| crystal | symmetry | system | method | remark | static dielectric constant κ | experiment |
|---|---|---|---|---|---|---|
| LiNbO3-type ZnSnO3 | - | - | DFT (PBEsol) | doubtful | 16.6 | - |
| Cs4ZnSb2 | R-3m | - | DFT (PBEsol) | doubtful | 8.7 | - |
| RbMgP | P4/nmm | - | DFT (PBEsol) | - | 11.2 | - |
| cubic SrPdF6 | Fm-3m, No. 225 | under biaxial strain of +3% in the (001) plane | DFT (PBEsol) | - | 5.7 | - |
| MgCN2 | R-3m | +0.75% shear strain between [11-20] and [1-100] | DFT (r2SCAN) | - | 8.1 | - |
| BaS3 | Aea2 | - | DFT (PBEsol) | doubtful | 9.8 | - |
| rhombohedral Ba4N2HBr | R-3m, No. 166 | under biaxial strain of -0.75% in the (0001) plane | DFT (PBEsol) | doubtful | 79.9 | - |
| CdGa2Se2Te2 | C2 | - | DFT (r2SCAN) | - | 10.8 | - |
| orthorhombic Sc3InYN5 | Imm2, No. 44 | - | DFT (PBEsol) | doubtful | 55.5 | - |
| ZnSiO3 | Amm2 | - | DFT (PBEsol) | - | 6.2 | - |
| rhombohedral Na3LuBr6 | R3, No. 146 | - | DFT (PBEsol) | - | 6.9 | - |
| trigonal Cu2AlGaO4 | P-3m1, No. 164 | 1:1 superlattice | DFT (PBEsol) | - | 10.0 | - |
| triclinic Y4Lu2WO12 | P-1, No. 2 | - | DFT (r2SCAN) | - | 22.6 | - |
| M'-LuTaO4 | P2/c | -1.2% biaxial strain in the (100) plane | DFT (PBEsol) | - | 17.5 | unstrained LuTaO4 (M'-type fergusonite, P2/a, P2/c): static permittivity = 16.2 (ceramic, 300 K, infrared reflectivity fit) |
| monoclinic NaAuC2 | C2/m, No. 12 | - | DFT (PBEsol) | doubtful | 8.3 | - |
| monoclinic Cu2BeSiS3Se | Cm, No. 8 | - | DFT (PBEsol) | doubtful | 9.8 | - |
| Rb2Li2TeSe | Imma | -1% uniaxial strain along [001] | DFT (r2SCAN) | - | 8.4 | - |
| BaCa3S4 | Cmmm | +3% shear strain between [001] and [100] | DFT (PBEsol) | - | 14.3 | - |
| LaBiO2Se | I4mm | - | DFT (PBEsol) | - | 42.1 | - |
| rhombohedral Sr3CdC4N8 | R-3m, No. 166 | - | DFT (PBEsol) | - | 9.9 | - |
| Cs4Ca2MgZnAs4 | I-42m | - | DFT (PBEsol) | doubtful | 14.8 | - |
| hexagonal ZnMoN2 | P63/mmc, No. 194 | - | DFT (PBEsol) | - | 33.0 | - |
| tetragonal SrCdF4 | I41/a, No. 88 | keeping the SrZnF4 lattice | DFT (PBEsol) | - | 10.8 | - |
| tetragonal MgBeSe2 | I-42d, No. 122 | - | SG4 | - | 8.2 | - |
| monoclinic BiO2 | C2/c, No. 15 | under uniaxial strain of +2% in the [001] direction | DFT (r2SCAN) | - | 25.5 | - |
| monoclinic Mg2ZrS3O | Cm, No. 8 | - | DFT (PBEsol) | - | 13.5 | - |
| tetragonal In2Ga3AlP6 | P-4m2, No. 115 | - | DFT (PBEsol) | doubtful | 12.9 | - |
| rhombohedral MgCd3S4 | R3m, No. 160 | - | DFT (PBEsol) | - | 8.9 | - |
| GaAl2B2N5 | Imm2 | - | DFT (PBEsol) | - | 10.3 | - |
| orthorhombic CsYLuF7 | Amm2, No. 38 | - | r²SCAN+D3(BJ) | - | 7.5 | - |
| InB4PSbAs3 | P1 | - | DFT (r2SCAN) | - | 12.4 | - |
| tetragonal RbMg4P2As | P4/mmm, No. 123 | - | DFT (PBEsol) | - | 15.7 | - |